Computed values

compound & space group & case & theory & remark & result & experiment \\
\hline
CrB-type CaSi & - & - & r2SCAN meta-GGA & - & cell volume per atom 23.7 Å³ per atom & volume 24.22 Å³/atom (diffraction) \\
triclinic AgFe2O4 & P-1, no. 2 & - & r2SCAN meta-GGA & - & cell volume per atom 12.8 Å³ per atom & - \\
MnVCl6 & C2 & - & r²SCAN+U & - & calculated energy gap 0.36 eV & - \\
tetragonal Na2O & I4/mmm, no. 139 & - & r2SCAN meta-GGA & - & magnetic moment per atom 0.00 μ_B/atom & - \\
B2O3-I & - & - & r²SCAN0 & - & magnetic moment per atom 0.00 μ_B/atom & - \\
KAgPdI6 & P-31c & - & HSE06 hybrid DFT & - & calculated Eg^dir 0.54 eV & - \\
orthorhombic B2Ta2W & Cmmm, no. 65 & - & DFT (PBE) & - & calculated energy gap 0.00 eV & - \\
cubic CoCu2Sn & Fm-3m, no. 225 & - & DFT (PBEsol) & - & ΔHf 0.18 eV per atom & - \\
rhombohedral FeO3V & R-3, no. 148 & - & r²SCAN+U & - & energy of the lowest non-ferromagnetic order relative to the ferromagnetic state -182 meV per magnetic atom & - \\
trigonal Ag2LaLiP2 & P-3m1, no. 164 & - & HSE06 hybrid DFT & - & magnetic moment per atom 0.00 μ_B/atom & - \\
beta-O5PV2 & I4_1/amd, no. 141 & - & r²SCAN+U & - & density 3.92 g/cm^3; energy above the convex hull of competing phases -33 meV per atom; density of states at the Fermi energy 0.06 per eV per atom & - \\
Cd3MnTe4 & Pmn21 & - & r²SCAN+rVV10 & - & magnetic moment per atom 0.00 μ_B/atom & - \\
cubic BiK3 & - & - & r²SCAN+rVV10 & - & magnetic moment per atom 0.00 μ_B/atom & - \\
monoclinic Br2PdRhTe2 & C2/m, no. 12 & - & r²SCAN+rVV10 & - & cell volume per atom 25.1 Å³ per atom & - \\
tetragonal In2MgTe4 & I-4, no. 82 & gap: HSE06, wavelength: 589, thickness: 500 & r²SCAN+rVV10 with independent particles and HSE06's gap & - & spread in the absorption edge across light polarizations 0.05 eV; α(589 nm) 1.68 per μm; theoretical maximum solar cell efficiency for a film 500 nm thick 20.8 %; IPA optical dielectric constant 7.64 & - \\
ThOs2Be2 & I4/mmm & - & DFT (PBEsol) & - & ΔHf -0.16 eV per atom & - \\
BaRu2O7 & C2 & - & r²SCAN+rVV10 & - & maximum altermagnetic spin splitting 0.21 eV; average AM spin splitting 0.068 eV; energy by which the lowest altermagnetic ordering is favored over its best non-AM competitor 1.5 meV per magnetic atom & - \\
trigonal KRhS6Sn2 & P-31m, no. 162 & - & r2SCAN meta-GGA & - & density 3.49 g/cm^3; energy above the convex hull of competing phases -91 meV per atom; cohesive energy (E_coh) 3.86 eV per atom & - \\
rhombohedral Fe4HfN5 & R3m, no. 160 & - & r2SCAN meta-GGA & - & density 6.91 g/cm^3; cohesive energy (E_coh) 5.39 eV per atom; density of states at the Fermi energy 0.093 per eV per atom & - \\
orthorhombic BGaMo & Pmma, no. 51 & - & r2SCAN meta-GGA & - & density 7.54 g/cm^3; energy above the convex hull of competing phases 149 meV per atom; cohesive energy (E_coh) 5.10 eV per atom; density of states at the Fermi energy 0.47 per eV per atom & - \\
SmRhZn & Pnma & - & r2SCAN meta-GGA & 4f moments left out & magnetic moment per atom 0.00 μ_B/atom & - \\
orthorhombic AlF3 & Cmmm, no. 65 & - & r2SCAN meta-GGA & - & bulk modulus B0 89 GPa & AlF3 (R-3c): bulk modulus 53.06 GPa (powder, 295 K, diamond-anvil X-ray diffraction) \\
cubic Al5Hf3N3O9 & I2_13, no. 199 & - & HSE06 hybrid DFT & - & ΔHf -2.70 eV per atom & - \\
cubic Cs2F6LiLu & Fm-3m, no. 225 & - & HSE06 hybrid DFT & - & calculated energy gap 9.53 eV & - \\
cubic Cs2Se4W & Fd-3m, no. 227 & - & HSE06 hybrid DFT & - & calculated energy gap 3.09 eV & - \\
Er3Ni2Al2Si2 & Amm2 & - & r2SCAN meta-GGA & - & energy above the convex hull of competing phases 26 meV per atom; density of states at the Fermi energy 0.32 per eV per atom & - \\
triclinic BrI4Ta & P-1, no. 2 & - & HSE06 hybrid DFT & - & calculated energy gap 1.74 eV & - \\
orthorhombic F3Y & Pnma, no. 62 & - & DFT (PBE) & - & cell volume per atom 12.9 Å³ per atom & volume 11.96 Å³/atom (diffraction) \\
orthorhombic KP & P2_12_12_1, no. 19 & - & r2SCAN meta-GGA & - & calculated Eg^dir 1.36 eV & - \\
tetragonal CrMn4S5 & I-4, no. 82 & - & r²SCAN+rVV10 & - & magnetic moment per atom 0.00 μ_B/atom & - \\
U4O7 & P-43m & - & r2SCAN meta-GGA & - & cell volume per atom 14.8 Å³ per atom & - \\
tetragonal CaCs2H4 & I4/mmm, no. 139 & - & DD-RSH-CAM with spin-orbit coupling & - & calculated energy gap 5.57 eV & - \\